First-principles data

trigonal CsScCdF6 in P312, trigonal
functional: LDA
formation energy: -3.27 eV per atom

rhombohedral CsClF6 in R-3m, rhombohedral
functional: PBEsol
shear modulus (Hill average): 4.44 GPa
Young's modulus (Hill average): 11.63 GPa
elastic constant C11: 16.47 GPa
elastic constant C12: 6.70 GPa
elastic constant C13: 7.03 GPa

Li2Nb2Se3Te in P3m1
functional: r²SCAN
calculated smallest direct gap: 0.884 eV

orthorhombic Pt5Ag in Cmmm, orthorhombic
functional: BLYP
formation energy: 0.01 eV per atom

YSeF in P4/nmm
functional: PBEsol
formation energy: -2.92 eV per atom

ZrTaFe2 in P4/mmm
functional: PBEsol
volume: 14.6 Å³ per atom

tetragonal SbAlO2S in P4mm, tetragonal
functional: HSE06
mean electron effective mass: 0.38 electron masses

triclinic ordered AuIn0.5Al0.5SSe in P1, triclinic
functional: r²SCAN
lowest optical phonon at the zone centre (negative if imaginary): 46.11 cm⁻¹

tetragonal K2LiIrCl6 in I4/m, tetragonal
functional: LDA
calculated smallest direct gap: 1.605 eV

monoclinic LuNbS3O in C2, monoclinic
functional: r²SCAN
mean distance from O to its nearest neighbour: 1.935 Å
mean distance from S to its nearest neighbour: 2.355 Å

rhombohedral Ba3W2O9 in R-3m, rhombohedral
functional: PBEsol
volume: 13.9 Å³ per atom
observed: Ba3W2O9 (R-3c): volume = 14.77 Å³/atom (diffraction)

CsRb2KH4 in P4/mmm
functional: PBEsol
lowest optical phonon at the zone centre (negative if imaginary): 40.61 cm⁻¹

monoclinic ordered Ga0.5Al0.5BN2 in Cm, monoclinic, biaxially strained by -2.4% in the (100) plane, cell otherwise fixed
functional: TPSSh
calculated band gap: 4.70 eV

cubic HfCo2In in Fm-3m, cubic
functional: PBEsol
density of states within about 0.2 eV of the Fermi level: 0.418 states/eV per atom
mean Fermi velocity: 3.726 10⁵ m/s
spin polarisation near the Fermi level: 63.98 %
largest spin moment on one atom: 0.608 μB

orthorhombic MgHgBeS3 in Imm2, orthorhombic
functional: LDA
volume: 19.8 Å³ per atom

tetragonal ordered Sn0.5Si0.5O2 in I-4, tetragonal, biaxially strained by +4.5% in the (001) plane, cell otherwise fixed
functional: HSE06+BSE
binding energy of the lowest direct exciton: 1.578 eV
energy of the lowest bright exciton: 3.958 eV
refractive index at 589 nm with excitons: 1.666